DFT results

Compound & Space group & System & Theory & Remark & Result & measured \\
\hline
Ge3Zr2TiO9 & P3 & Ga substituting for Ge (site 2 of 3), 1 in 9 & PET-OMat-S (machine-learned potential) & - & energy of substitution 0.55 eV & - \\
Cu$_4$MnTe$_2$Se$_2$ & C2 & - & TM & doubtful: it includes the strain energy of another functional's geometry & mixing energy relative to Cu$_4$MnSe$_4$ and Cu$_4$MnTe$_4$ in the I$\bar{4}$2m structure 1.599 meV atom⁻¹ & - \\
TaNb$_2$Co$_9$ & R$\bar{3}$m & - & SOGGA & - & DOS within ~0.4 eV of E$_F$ 1.121 states/eV per atom & - \\
Y$_3$Au$_2$Ga(110) surface & P4/mmm & 5.0 Å film & HISS & - & DOS within ~0.2 eV of E$_F$ 0.977 states/eV per atom & - \\
Zr$_2$S$_3$(010) surface & C2/m & 16.1 Å film & r2SCAN+SOC & doubtful: it includes the strain energy of another functional's geometry & surface energy γ 0.75 J m⁻² & - \\
AuCd-type NbPt(100) surface & - & 6.9 Å film & r2SCAN meta-GGA & - & calculated bandgap 0.00 eV & bulk NbPt (phase not stated): band gap = 0 eV (a metal, no gap) \\
CdHg$_5$S$_6$ & P1 & neutral V$_\text{Hg}$ (site 3 of 3), 24-atom cell & rVV10 & doubtful & total spin moment per cell 0.344 Bohr magnetons; maximum site-projected spin moment 0.133 Bohr magnetons & - \\
Sc$_5$Co$_4$Ni & P4/mmm & Zn$_\text{Co}$ (site 1 of 2), 1 in 16 & r2SCAN meta-GGA & - & lattice parameter a 3.162 Å; c-axis lattice parameter 15.73 Å; average distance from the dopant site to its 8 nearest neighbors 2.810 Å; volumetric strain based on volume per atom 1.556 % & - \\
CrB2 & R-3m & - & HSE06 hybrid DFT & doubtful: it includes the strain energy of another functional's geometry & formation enthalpy -0.08 eV/atom & CrB2 (P6/mmm): formation enthalpy = -119 kJ/mol (at 298 K, by solute-solvent drop calorimetry) \\
HfNAt & - & sheet & r2SCAN+D3(BJ) & - & VBM depth below vacuum 5.32 eV & - \\
In5GaP2Sb4 & Pmm2 & neutral Ga-on-P antisite (next to 2 Ga and 2 In), 24-atom cell & HSE06 hybrid DFT & - & calculated highest occupied to lowest unoccupied eigenvalue gap 0.000 eV & - \\
Zr$_2$Si & I4/mcm & Mo$_\text{Si}$, 1 in 8 & HSE03 & - & DOS within ~0.4 eV of E$_F$ 0.613 states/eV per atom & - \\